1. T-YTaO4 in I41/a: GW (G0W0 from r2SCAN) theoretical bandgap 6.73 eV [measured: YTaO4 (P2/c): optical gap 5.1 eV (at an unstated temperature, from absorption and luminescence, on a powder)]
2. TlSe2 in I-42d: r2SCAN+rVV10 D_calc 6.59 g/cm^3, cohesive energy 2.79 eV atom⁻¹
3. MgNi2O3 in P4/mmm, tetragonal: DFT-HSE06 theoretical lowest direct bandgap 4.99 eV, D_calc 5.76 g/cm^3, E_compound − E_competing phases 0 meV/atom
4. (100)-oriented MoB2O6 surface in Pbcm, orthorhombic: r2SCAN+U+rVV10 E_vac − E_VBM 8.21 eV